DFT results

Task: estimate the DFT-HSE06 result for Li substituting for Si in Lu2Si2O7 (C2/m) (1 in 6).
Answer: substitution energy 11.35 eV

Q: What does vdW-DF3-opt2 give for Co2AuSi4 (R-3m)?
A: The density of states within about 0.4 eV of the Fermi energy is 0.395 states/eV per atom.

Task: estimate the MACE-MPA-0 (machine-learned potential) result for Hf₅Co₄Zn (#123).
Answer: arithmetic mean of the Voigt and Reuss shear moduli 49.98 GPa, isotropic Young's modulus in the Voigt–Reuss–Hill (VRH) scheme 133.6 GPa, C11 195.9 GPa, C12 107.5 GPa, C13 105.9 GPa and C33 196.5 GPa

Q: What does DFT-HSE06 give for a V_{Pb}× center in Pb₂Ti₄O₉F₂ (#12) (supercell of 34 atoms) (remark: doubtful)?
A: The computed maximum gap around the Fermi energy is 2.237 eV.
Experimentally, undoped Pb2Ti4O9F2 (C2/m) has an optical gap of 3.0 eV (at an unstated temperature, by diffuse reflectance spectroscopy).

Task: estimate the DFT-PBEsol result for a (112̄0)-oriented Ti₃Pt₂NiSi₃ surface (#156) (slab thickness = 8.1 Å).
Answer: electron affinity (EA) 3.75 eV

Q: What does DD-RSH-CAM give for As substituting for S (site 3 of 4) in PbCd7S8 (Amm2) (3.12% As)?
A: The computed maximum gap around the Fermi energy is 1.104 eV, the computed energy gap between occupied and unoccupied states is 1.104 eV, the total spin magnetic moment of the cell is 1 Bohr magnetons and the max. atomic spin moment ms is 0.208 Bohr magnetons.

Task: estimate the DFT-r2SCAN result for SrCa₂Al (#123).
Answer: density of states within about 0.4 eV of the Fermi energy 0.857 states/eV per atom

Task: estimate the WC result for Zn substituting for Pd in Sc4PdNi2Cu (R-3m) (1 in 4).
Answer: density of states within about 0.4 eV of the Fermi energy 0.725 states/eV per atom

Q: What does DFT-PBEsol give for SrPd3CuAg (P63/mmc)?
A: The density of states within about 0.4 eV of the Fermi energy is 0.442 states/eV per atom and the energy relative to the composition-weighted average of SrPd₃Cu₂ and SrPd₃Ag₂ in their P6/mmm forms is 27.20 meV per atom.

Task: estimate the DFT-PBEsol result for a neutral Xe interstitial in Sr2Cu4GaSn3 (P-4m2) (30-atom cell).
Answer: density of states within about 0.4 eV of the Fermi energy 0.356 states/eV per atom

Q: What does HSE06+BSE give for Mg₂SiGeO₆ (#12)?
A: The index of refraction n at a wavelength of 589 nm accounting for electron-hole attraction is 1.897.

Task: estimate the DFT-HSE06 result for the (110) surface of Rh2NiSn (Fm-3m) (8.6 Å film).
Answer: magnetic moment 0.49 μB per atom

Q: What does DFT-r2SCAN give for Fe₂TlSnO₆ (#146)?
A: The unit-cell parameter a is 5.361 Å and the length of lattice vector c is 14.19 Å.

Q: What does PET-OMat-S (machine-learned potential) give for a V_{Si}× center in LiTiIrSi (#216) (64-atom cell, μi = μi(pure element))?
A: The defect formation energy is 3.81 eV.

Task: estimate the MACE-MPA-0 (machine-learned potential) result for K₂YO₆I (#225).
Answer: incompressibility 110 GPa

Q: What does r2SCAN+D3(BJ) give for a Zn_{Al} center in Mg₂Al₂Se₅ (#164) (1 in every 8 substituted) (remark: doubtful: the moment doesn't fit the electron count, so bands are partly filled on this k-mesh)?
A: The computed maximum gap around the Fermi energy is 2.082 eV and the computed energy gap between occupied and unoccupied states is 0.000 eV.

Task: estimate the DFT-r2SCAN result for Zr4SiC2 (Cmcm).
Answer: incompressibility 168 GPa

Q: What does DFT-r2SCAN give for a Te_{Ge}× center (site 3 of 4) in copper germanium telluride (#1) (24-atom cell, μi = μi(pure element))?
A: The defect formation energy is 1.21 eV.

Task: estimate the r2SCAN+rVV10 result for a (101̄0)-oriented ZrNi₂Si surface (#194) (slab thickness = 10.2 Å).
Answer: work function φ 3.70 eV

Q: What does rVV10 give for a (110)-oriented Y₃PdCu₂ surface (#123) (slab thickness = 9.7 Å) (remark: doubtful: it includes the strain energy of another functional's geometry)?
A: The specific surface energy is 1.20 J/m^2.

Q: What does DFT-PBEsol give for Ca₂MgNi₂ (#71) (remark: without LO-TO splitting)?
A: The highest-frequency Γ mode without LO–TO splitting is 260 cm-1.

Task: estimate the HSEsol result for a 2D slab of YFBr₂ (#71) (3 layers thick).
Answer: computed smallest valence-to-conduction band gap at the same k-point 5.016 eV

Task: estimate the DFT-r2SCAN result for HgCu₂SbS₄ (#42).
Answer: unit-cell parameter a 7.925 Å, b-axis length 7.933 Å, length of lattice vector c 11.20 Å, density ρ 5.451 g/cm³, average distance from each atom to its closest neighbor 2.366 Å and Hg–neighbour distance averaged over the 4 closest atoms 2.579 Å

Task: estimate the PBEsol+DMFT result for an As_{O} center (site 1 of 4) in monazite-type lanthanum orthovanadate (1 in every 16 substituted).
Answer: maximum PM-phase persistent d-shell moment 0.189 Bohr magnetons and largest instantaneous d-shell magnetic moment 1.536 Bohr magnetons